Calculated properties

Q: What does MEAM (force field) give for hexagonal close-packed magnesium (at a pressure of 6 GPa)?
A: The volume is 20.5 Å³/atom.
Experimentally, Mg (P63/mmc) at ambient pressure has a volume of 23.24 Å³/atom (diffraction).

Task: estimate the CHGNet 0.3.0 (machine-learned potential) result for TaNb4VN6 [P-6] (+2% uniaxial strain along [1-100]).
Answer: volume 11.3 Å³/atom